{"compound": "α-MgSO₄", "method": "GGA-PBEsol", "remark": "without LO-TO splitting", "highest optical phonon frequency at Γ [cm-1]": 1206, "experimental value": "MgSO4 (Pnma): highest zone-centre phonon 1256 cm⁻¹ (powder, Raman spectroscopy)"}